Computed values

Crystal  Space group  Theory  Calculated band gap [eV]  experiment
Ca1 Nb1 O3  P-1  HSE06  1.89  -
Sn1 Te5 Tl2  I4/mcm  HSE06  0.29  Sn1 Te5 Tl2 (phase not stated): band gap = 0.25 eV (Seebeck curve shape)
CrSi2P4  R3m  HSE06  0.86  -
Ag2HgGeSe2S2  C2  G0W0 with spin-orbit coupling  1.05  -
H2 O8 Sb2 Ti1  C2/m  r²SCAN+rVV10  1.17  -
Al7 As13 Bi1 Ga7  R3  r²SCANh  1.67  -
yttrium oxyiodide  P4/nmm  HSE06  4.45  -
Li13 Mg1 N14 Sc1 Zr6  P3  HSE06  2.89  -
H2 O4 Rh1 Tl1  Pc  HSE06  1.83  -
AcVO4  P21/c  r2SCAN  4.07  -
B2 Cd1 Mg2 Pd7  Cmmm  r2SCAN  0.00  -
CdF2·H2O  C2  r²SCAN+rVV10  4.07  -
Bi1 In1 Se3  R3m  r²SCAN+rVV10  1.03  Bi1 In1 Se3 (alloy, R-3m): band gap = 0.85 eV (film, optical)
Al3 Te6 Y1  P2/m  G0W0 with spin-orbit coupling  1.89  -
Fr3 Sb1 Te3  Pnma  HSE06  1.82  -
Si4N5  R-3  HSE06  4.00  -
Ag4(SO4)Te  P213  G0W0 with spin-orbit coupling  1.89  -
Ag1 Nb3 O28 Y12  P2  HSE06  1.78  -
As1 Ni1 P1  Cc  HSE06  1.19  -
Sb3AsI12Br8Cl24  P-1  DD-r²SCANH with spin-orbit coupling  2.41  -
HfGeSb6Te12  P3m1  HSE06  1.08  -
K1 Nb1 O2  P-6m2  r²SCAN+rVV10  1.42  -
SrAgSeF  P4/nmm  an optimally tuned hybrid with spin-orbit coupling  2.59  -
As23 Ga23 Ge2  P3m1  HSE06  0.18  -